First-principles data

When CsCu2ICl2 in Cmcm is calculated with r2SCAN+rVV10, the net spin moment is 0.00 μ_B/atom. We ran r2SCAN on La₂Ni₁₄Si₃ in R3̄m and found that its E_f is -0.42 eV per atom. We ran HSE06 on NaMgH3 in Pnma and found that its calculated minimum direct band gap is 4.54 eV. When B₂CLaRh₂ in I4/mmm is calculated with r2SCAN, the volume is 13.0 Å^3/atom. We ran r2SCAN+rVV10 on pyrophyllite (AlHO₆Si₂) in P1̄ and found that its volume is 10.4 Å^3/atom. We ran r2SCAN on B₂CoIr in Pmc2₁ and found that its volume is 8.9 Å^3/atom. When ZrCl2 in P63/mmc is calculated with PBE, the calculated minimum direct band gap is 1.45 eV. When Cs2Rb3K4As3 in P-3m1 is calculated with r2SCAN+rVV10, the E_f is -0.46 eV per atom. We ran r2SCAN on LaNb₃O₆ in P6̄2m and found that its mass density is 6.26 g/cm^3, its E_hull (compound itself excluded from the hull) is -50 meV atom⁻¹ and its cohesive energy is 7.02 eV per atom. When Ba2LaInSe3S2 in Cmc21 is calculated with PBE, the mass density is 5.01 g/cm^3, the E_hull (compound itself excluded from the hull) is 15 meV atom⁻¹ and the cohesive energy is 4.41 eV per atom. We ran r2SCAN on EuRe2Os2B4 in P-4 and found that its net spin moment is 0.77 μ_B/atom. We ran r2SCAN on EuIrSi₃ in I4mm and found that its largest atomic magnetic moment is 6.66 μ_B, its μ_0M is 0.00 T and its magnitude of the spin polarisation P at the Fermi energy is 0.0 %. We ran PBE on Cd2SiO4 in Fddd and found that its E_f is -1.82 eV per atom. We ran r2SCAN with spin-orbit coupling in second variation on HfMnSb in P6₃/mmc and found that its magnetocrystalline anisotropy constant K (r2SCAN) is 0.47 MJ/m³, its magnetocrystalline anisotropy energy per magnetic atom (r2SCAN) is 0.166 meV and its μ_orb of the most magnetic atom (r2SCAN) is 0.068 μ_B. We ran r2SCANh on CuLi₅Se₃ in I4̄m2 and found that its E_f is -1.24 eV per atom. When F₁₂Mn₂Pd₂Rb₃ in Pmm2 is calculated with r2SCAN+U (remark: the magnetic order is undecided), the net spin moment is 0.47 μ_B/atom. We ran HSEsol on BiCl₂CuS in Cmcm and found that its calculated E_g is 1.69 eV. When BiCl2CuS (Cmcm) is measured, the band gap is 1.25 eV (orthorhombic Cmcm, powder, UV-vis-NIR diffuse reflectance). When LaSbF6 in Cm is calculated with PBE0, the E_f is -3.34 eV per atom. When BaCo2O4 in Cmc21 is calculated with r2SCAN+U, the calculated minimum direct band gap is 1.44 eV. We ran PBE on ScCuSn in F-43m (no spin) and found that its mass density is 6.21 g/cm^3, its cohesive energy is 4.15 eV per atom and its N(E_F) is 0.18 per eV per atom. We ran r2SCAN on MnTe₂Tl in C2/m and found that its E_f is -0.42 eV per atom. We ran PBE on Cs₅GdO₄ in I4̄ and found that its mass density is 4.90 g/cm^3, its E_hull (compound itself excluded from the hull) is 18 meV atom⁻¹ and its cohesive energy is 3.57 eV per atom. We ran r2SCAN+U on MnO₃Tc in R3̄ and found that its net spin moment is 0.40 μ_B/atom. We ran r2SCAN on Ba₂LaO₇Ti₂ in I4/mmm (remark: the magnetic order is undecided) and found that its net spin moment is 0.00 μ_B/atom.